Computed values

At the HSE06@PBE level, ordered Ge0.25Si0.75 in C2/m, #12 shows a calculated energy gap of 1.1 eV.
At the rSCAN level, ordered KCl0.5Br0.5 in R-3m, #166 (remark: doubtful: it includes the strain energy of another functional's geometry) shows an enthalpy of formation of -2.1 eV per atom.
According to HSE06, YInAl2N4 in R3m, #160 has a calculated energy gap of 2.3 eV.
According to r2SCAN+D3(BJ), MoSeTe in R3m, #160 has a lattice constant a of 3.421 angstrom, a c-axis lattice parameter of 20.23 angstrom, a D_calc of 7.352 g/cm3, a mean nearest-neighbour (NN) spacing of 2.596 angstrom and a mean layer spacing of 6.742 angstrom.
At the r2SCAN level, CoNiCu2 in I-4m2, #119 shows a density of states N(E) averaged over approximately E_F ± 0.4 eV of 0.747 states/eV per atom, a DOS spin polarization near E_F of -59.37 % and a largest local spin magnetic moment μ_spin of 1.882 Bohr magnetons.
According to PBE+D3(BJ), a neutral Cu vacancy (V_Cu) (8-fold site) in Ag3Cu5O4 in P2/m, #10 (24-atom cell, μ_i = μ_i(pure element)) (remark: doubtful: it includes the strain energy of another functional's geometry) has an E_form of 1.0 eV.
At the PBEsol level, Si on the N site (Si_N) (site 2 of 4) in ordered Sc0.25Al0.75N in Pm, #6 (with 12.5% silicon) shows a lattice constant a of 5.433 angstrom, a lattice parameter b of 3.211 angstrom, a c-axis lattice parameter of 5.776 angstrom, a doped-site bond distance d_avg, averaged over the 4 nearest neighbours of 2.295 angstrom and a change in average atomic volume of 11.31 %.
According to vdW-DF2, a sheet of InBr in Cmcm (1 layer) has a cleavage energy of 0.2 J/m².
At the r2SCAN+rVV10 level, a (100)-oriented CaPd2As2 surface in I4/mmm, #139 (8.6-Å-thick slab) (remark: doubtful: it includes the strain energy of another functional's geometry) shows a specific surface energy of 1.1 J/m².
According to PBE, TiSe in Pnma, #62 has a density of states N(E) averaged over approximately E_F ± 0.2 eV of 0.531 states/eV per atom.
According to r2SCAN, WMoSTe3 in C2/m, #12 (remark: doubtful: it includes the strain energy of another functional's geometry) has an enthalpy of formation of -0.3 eV per atom.
At the MACE-MPA-0 (machine-learned potential) level, tetragonal TlInSe2 in I4/mcm, #140 shows a volume per atom of 30 A^3/atom. Experimentally, it has a volume of 27.90 Å³/atom (diffraction).
At the PBEsol level, a (110)-oriented WGeSi surface in I4mm, #107 (9.2-Å-thick slab) shows a specific surface energy of 2.2 J/m².
At the PBE level, CdMnTe2 in P-3m1, #164 (remark: without LO-TO splitting) shows an ω_max(Γ) of 149 cm^-1.
According to PBE0@PBE, a sheet of Hf2ZrS3Se3 has a calculated largest energy gap near the Fermi level of 2.396 eV and a calculated energy of the lowest unoccupied state relative to the highest occupied state of 2.396 eV.
At the r2SCAN level, Lu3GaO6 in R-3 shows a directionally averaged hole effective mass (harmonic mean) of 2.033 m_e, a Hill-averaged shear modulus G_H of 72.77 GPa, an isotropic Young's modulus in the Voigt–Reuss–Hill (VRH) scheme of 191.5 GPa, a c11 of 294.6 GPa, a c12 of 112.4 GPa and a c13 of 131.2 GPa.
At the MACE-MPA-0 (machine-learned potential) level, V2NbBC2 in P3m1, #156 shows a Hill-averaged shear modulus G_H of 168.2 GPa, an isotropic Young's modulus in the Voigt–Reuss–Hill (VRH) scheme of 424.5 GPa, a highest zone-center phonon frequency of the computed cell of 619.4 cm^-1 and a mixing energy relative to V2NbC3 and V2NbB3 in the P-3m1 structure of -2.200 meV/atom.
At the PBE+D3(BJ) level, a 2D sheet of ordered GaTe0.5Se0.5 in R3m, #160 (2-layer) (remark: doubtful) shows an ionization potential (IP) of 4.8 eV.
At the LDA level, SnSiGeO6 in P2, #3 shows an average electron effective mass of 0.50 m_e.
According to PBEsol, a (010)-oriented Mg2SnS3 surface in Immm, #71 (13.7-Å-thick slab) has an electron affinity χ of 3.3 eV.
According to GFN1-xTB (tight binding), HfPbSi4N8 in P1 has a calculated energy gap of 1.6 eV.
According to MACE-MPA-0 (machine-learned potential), the (110) surface of Ni2MnIn in Fm-3m (8.4 Å film) has a specific surface energy of 1.3 J/m².
At the PBE level, Ga on the Sn site (Ga_Sn) (site 1 of 2) in AgCu5Sn2 in Pmm2, #25 (with 12.5% gallium) shows a lattice constant a of 4.378 angstrom, a lattice parameter b of 5.750 angstrom, a c-axis lattice parameter of 4.855 angstrom, a doped-site bond distance d_avg, averaged over the 12 nearest neighbours of 2.757 angstrom and a change in average atomic volume of -1.471 %.
According to PBE, the (010) surface of CoNiGeSi in Pmc21 (17.8 Å film) has a density of states N(E) averaged over approximately E_F ± 0.2 eV of 0.380 states/eV per atom.
According to HSE03, Li2ZrF6 in P-31m has a calculated largest energy gap near the Fermi level of 8.756 eV and a calculated energy of the lowest unoccupied state relative to the highest occupied state of 8.756 eV.
At the PBE+U level, the (10-10) surface of wurtzite ZnSe in P63mc (6.9 Å film) shows a calculated energy gap of 2.2 eV. Experimentally, bulk ZnSe (wurtzite, P63mc) has a band gap of 2.8 eV (0 K, direct).
At the HSE06@PBE level, the (11-20) surface of ferroelectric LiNbO3 in R3c (10.4 Å film) shows an electron affinity χ of 2.8 eV. As measured, LiNbO3 (R3c) has an electron affinity of 1.5 eV.
At the PBEsol level, a neutral Ni vacancy (V_Ni) in Ni2In3 in P-3m1, #164 (supercell of 30 atoms) shows an average displacement of first-nearest-neighbor atoms away from the defect site of -0.017 angstrom and a maximum host-atom displacement Δr_max of 0.086 angstrom.
According to SCAN, a neutral Se vacancy (3-fold site) in a sheet of Sb4SSe2Te3 (20-atom cell) (remark: doubtful) has an electron affinity χ of 4.1 eV.
According to AM05, a (110)-oriented PbGe surface in F-43m, #216 (18.2-Å-thick slab) (remark: doubtful: it includes the strain energy of another functional's geometry) has a specific surface energy of 0.6 J/m².
According to BLYP, a 2D sheet of ordered W0.5Mo0.5Te2 has an ionization potential (IP) of 4.6 eV.
At the LDA level, NiIr3 in Pm-3m, #221 (remark: doubtful: it includes the strain energy of another functional's geometry) shows an enthalpy of formation of 0.1 eV per atom.